Calculated properties

formula & symmetry & system & functional & remark & V/N [Å^3/atom] & measured \\
\hline
Al4CO4 & Cmc2_1 & - & r²SCAN+D3(BJ)-ATM & - & 12.3 & volume = 12.46 Å³/atom (diffraction) \\
LaLiSTe & R-3m & -0.75% biaxial strain in the (10-10) plane & r²SCAN+SOC & - & 27.7 & - \\
InN & F-43m & - & DFT-HSE06 & - & 15.5 & InN (P63mc): volume = 15.39 Å³/atom (diffraction) \\
KAsTe2 & R3m & - & PBEsol+D3(BJ) & - & 30.3 & - \\
MgPbTi2O6 & Pmm2 & - & PET-OMat-S (machine-learned potential) & - & 13.6 & - \\
Ba6InGaO10 & I-42m & - & DFT-HSE06 & - & 17.7 & - \\
Ca3Y2LuRh6 & Cmmm & - & BEEF-vdW & - & 20.4 & - \\
NiAuSn & I4/mmm & - & SevenNet-0 (machine-learned potential) & - & 17.8 & - \\
AgZnSO4F & C2/c & - & r²SCAN+D3(BJ)-ATM & - & 12.0 & - \\
ordered Sc0.5Ga0.5N & P3m1 & -3% uniaxial strain along [1-100] & DFT-PBEsol & - & 12.6 & - \\
MgHgO2 & P63/mmc & - & DFT-PBEsol & - & 13.3 & - \\
TaTi2Al4 & I4/mmm & - & DFT-r2SCAN & - & 16.2 & - \\
Ba2Ca8ZnCd & I4/mmm & - & SOGGA & - & 37.9 & - \\
InGa3Al2N6 & Pmm2 & - & PET-OMAD-S+D3(BJ) (machine-learned potential) & - & 11.5 & - \\
BaSr5S2Se4 & Cm & - & DFT-PBEsol & - & 29.5 & - \\
KN3 & R-3m & - & DFT-PBEsol & - & 20.2 & KN3 (I4/mcm): volume = 16.62 Å³/atom (diffraction) \\
TiNb2Si2C5 & R3m & - & DFT-HSE06 & - & 12.3 & - \\
CrCoSe2 & P-31m & - & DFT-PBEsol & doubtful & 15.8 & - \\
chalcopyrite ZnSnAs2 & - & -0.5% biaxial strain in the (001) plane & DFT-r2SCAN & - & 25.2 & unstrained ZnSnAs2 (I-42d): volume = 25.04 Å³/atom (diffraction) \\
SrRuRhP2 & I-4m2 & - & LAK & - & 19.2 & - \\
BaSrSi & Pnma & - & DFT (LDA) & - & 33.4 & - \\
RbCuTe & P-6m2 & - & DFT-r2SCAN & - & 31.0 & - \\
ordered Cd0.75Zn0.25Se & P3m1 & - & DFT (LDA) & - & 26.1 & - \\
MoZr2C3 & P3m1 & - & PET-OMat-S (machine-learned potential) & - & 15.1 & - \\
Zr2TiS2Se4 & P3m1 & - & DFT (LDA) & - & 21.7 & - \\
TlAlPAs & Cm & - & PET-OMat-S (machine-learned potential) & - & 25.7 & - \\
PtTe & R-3m & -1.6% biaxial strain in the (0001) plane & rVV10 & - & 24.2 & unstrained PtTe (R-3m): volume = 22.65 Å³/atom (diffraction) \\
ordered Hf0.25Zr0.75Pd2 & Immm & - & DFT-r2SCAN & - & 17.1 & - \\
NbIn3 & I4/mmm & - & PET-OMat-S (machine-learned potential) & - & 21.4 & - \\
SnGe4Se4Te & R3m & +1.5% biaxial strain in the (0001) plane & DFT-HSE06 & - & 25.3 & - \\
KLi2F3 & Immm & -0.8% biaxial strain in the (010) plane & DFT-HSE06 & - & 11.5 & - \\
SrYAlGa3 & R3m & - & DFT-PBEsol & - & 20.4 & - \\